BaMg15Cd8Te8Se16 (P1) was studied in HSEsol, where its heat of formation equals -1.1 eV/atom. the hexagonal Bi2PtZr6 (10-10) surface (P-62m) was studied in r2SCAN (remark: on (10−10), next to Zr), where its DFT-r2SCAN energy of side-by-side H2S dissociation products equals -4.54 eV. monoclinic Cs2Li2P2Se6 (P21/c) was studied in HSE06, where its calculated energy band gap equals 2.8 eV. Within r2SCAN, orthorhombic GaLuO3 is found to have a K_0 of 208 GPa. Within r2SCAN, rhombohedral Pd23Sb12Te12Zn (R3) is found to have an atomic volume of 21 Å^3/atom. Within r2SCAN, the D03-ordered CoFe3 (100) surface is found to have a surface formation energy of 2.7 J/m2. Within r²SCAN+rVV10, trigonal InRh6Ti5 (P-3m1) is found to have a density ρ of 8.94 g/cm^3, an E_compound − E_competing phases of 23 meV per atom, a crystal binding energy relative to isolated atoms of 5.95 eV/atom and an electronic DOS g(E_F) of 1.03 per eV per atom. Within a learned potential, on slabs that it relaxed and DFT didn't, tetragonal BeCu2SiTe4 (I-4) is found to have a Wulff-averaged surface energy from slabs optimized by a machine learning interatomic potential without DFT relaxation of 0.64 J/m2, an area fraction of the dominant facet family in the Wulff shape (MLIP-relaxed slabs, no DFT relaxation) of 33 %, a flatness of the Wulff construction from slabs optimized with a machine-learned interatomic potential and not with DFT of 1, a Wulff shape elongation (MLIP-relaxed slabs, no DFT relaxation) of 1.08 and a sphericity of the equilibrium crystal shape from slabs relaxed with a machine-learning potential rather than DFT of 0.96. Within r2SCAN, chalcopyrite CdP2Sn (I-42d) (remark: no self-trapped carrier was found) is found to have a STH binding energy of 0.00 eV. Within G0W0 with spin-orbit coupling, tetragonal CdLi2O4Ti (I-42m) is found to have a calculated energy band gap of 5.1 eV. tetragonal AgCa2Pd (P4/mmm) was studied in r2SCAN, where its heat of formation equals -0.5 eV/atom. Within r2SCAN, tetragonal Cu3S4V (I-42m) is found to have an atomic volume of 18 Å^3/atom. Experimentally, Cu3S4V (P-43m) has a volume of 19.59 Å³/atom (diffraction). Within r2SCAN, Ca3V2O8 (P-1) (no spin) is found to have a heat of formation of -3.1 eV/atom. Experimentally, Ca3V2O8 (R3c) has a formation enthalpy of -3782.5 kJ/mol (298 K). Within RPBE, the tetragonal Co4Pt (121) surface (I4/m) is found to have a hydrogen adsorption energy calculated with the RPBE functional of -0.38 eV, an energy of adsorption of OH (GGA-RPBE) of -0.11 eV and a ΔE(*H) − ΔE(*OH) (GGA-RPBE) of -0.27 eV. Within r2SCAN, cubic AsCu3S4 (P-43m) is found to have a shear modulus of 7 GPa and an elastic modulus of 19 GPa. In experiments on AsCu3S4 (phase not stated), the shear modulus is 47.5 GPa (298 K, ultrasound) and the Young's modulus is 132 GPa (298 K). Within r2SCAN, GaIr2O6 (P-421m) is found to have a K_0 of 262 GPa.